Calculations on orthorhombic zinc germanium nitride ((001)-plane biaxial strain: +0.75%) with r2SCAN yield a maximum first-shell Ge–neighbour separation r_max of 1.873 angstrom and an out-of-plane strain ε⊥ for the (001) orientation of -0.365 %.

With optB88-vdW, we obtain for ZrAuAg2 (I4/mmm) a density of states within about 0.2 eV of the Fermi energy of 0.630 states/eV per atom and a ⟨vF⟩ of 4.051 10⁵ m/s.

Calculations on Ge2SSe2Te (P3m1) (lattice parameters set to Pt2SSe2Te values) with r2SCAN+rVV10 yield a density of states within about 0.2 eV of the Fermi energy of 0.384 states/eV per atom.

Calculations on TiCoSi (P-62m) (-1.2% uniaxial strain along [11-20]) with r2SCAN yield a frequency of the lowest Γ-point optical mode (negative values denote imaginary frequencies) of 101.4 cm^-1.

With LDA, we obtain for NiAs-type magnesium selenide a cell volume per atom of 20 Å³/atom.

With M06-SX, we obtain for In2S2Se (Imm2) a theoretical Eg^dir of 1.494 eV.

With PET-MAD-S 1.6 (machine-learned potential), we obtain for Hf2PdN (P63/mmc) a C44 of 54.91 GPa, a Voigt-Reuss-Hill Poisson ratio ν_VRH of 0.330, a polycrystalline longitudinal sound velocity of 4.515 km/s, a shear sound speed (polycrystalline) of 2.272 km/s and a θD from elastic constants of 306.6 K.

Experimentally, unstrained SrCu2O2 (I41/amd) has a band gap of 3.3 eV. Calculations on SrCu2O2 (I41/amd) (uniaxial [001] strain of +1%) with HSE06 yield a theoretical Eg^dir of 3.182 eV.

Calculations on calcium pyrovanadate (C2/m) with PET-OMAD-S (machine-learned potential) (remark: without LO-TO splitting) yield an ω_max(Γ) of 911 cm^-1.

With HISS, we obtain for MoPd6Al (P4/mmm) a net magnetic moment μ of 0.2 μ_B/atom.

With HISS+SOC, we obtain for TaNb3AsSb3 (Pmm2) a theoretical VBM–CBM gap of 0.0 eV.

Calculations on Pb2MgSSe2 (Imm2) (+0.75% uniaxial strain along [100]) with TM yield a cell volume per atom of 25 Å³/atom.

With r2SCAN, we obtain for β-Co2As2O7 (C2/m) (at 15 GPa) (remark: doubtful: the cells may be in different spin or electronic states, so their differences needn't come from the stated change; without LO-TO splitting) an ω_max(Γ) of 1067 cm^-1.

With PBEsol, we obtain for LiCuInAlTe4 (I-4) a shear sound speed (polycrystalline) of 1.776 km/s and a θD from elastic constants of 192.0 K.

In the lab, unstrained BaTiO3 (R3m) shows a volume of 12.84 Å³/atom (diffraction). Calculations on rhombohedral BTO ((11-20)-plane biaxial strain: -0.8%) with TPSS yield a cell volume per atom of 13 Å³/atom.

With PBEsol+SOC, we obtain for VAg (P4/nmm) a density of states within about 0.2 eV of the Fermi energy of 0.950 states/eV per atom.

Calculations on Sn3S2Se4 (P-3m1) ((0001)-plane biaxial strain: +4.5%) with HSE06+D3 yield an a of 3.928 angstrom, a c-axis length of 17.96 angstrom, a ρ_calc of 5.094 g/cc, an average nearest-neighbor distance of 2.690 angstrom, a shortest center-to-vertex distance in the S coordination polyhedron of 2.642 angstrom and a maximum first-shell S–neighbour separation r_max of 2.642 angstrom.

With r2SCAN, we obtain for GaAlN2 (P-4m2) a cell volume per atom of 11 Å³/atom.

With HSE06+BSE, we obtain for hafnium germanate (I41/a) an Eb^exc of the direct-exciton ground state of 0.429 eV, an energy of the lowest optically active exciton of 5.868 eV and a n(589 nm) with excitonic effects of 2.096.

With PBEsol, we obtain for MoIr (P4/mmm) a ΔEf of -0.3 eV atom⁻¹.

Calculations on VGa (Cmcm) with vdW-DF3-opt2 yield a density of states within about 0.2 eV of the Fermi energy of 0.590 states/eV per atom and a ⟨vF⟩ of 2.864 10⁵ m/s.

Calculations on ruthenium(IV) oxide (P42/mnm) (applied [110]–[001] shear of +1.8%) with PBEsol (remark: doubtful: the average over energy may be far from the value at the Fermi level itself, and can even change the other way) yield a density of states within about 0.2 eV of the Fermi energy of 0.586 states/eV per atom.

With r2SCAN, we obtain for Al4NAs3 (Amm2) ((010)-plane biaxial strain: +1%) a maximum first-shell As–neighbour separation r_max of 2.496 angstrom and an out-of-plane strain ε⊥ for the (010) orientation of -0.557 %.

With MACE-MPA-0+D3(BJ) (machine-learned potential), we obtain for CuMn2InTe4 (I-42m) a Hill shear modulus of 13.57 GPa, a VRH Young's modulus of 36.84 GPa, a Voigt-Reuss-Hill Poisson ratio ν_VRH of 0.357, a polycrystalline longitudinal sound velocity of 3.348 km/s, a shear sound speed (polycrystalline) of 1.577 km/s and a θD from elastic constants of 169.3 K.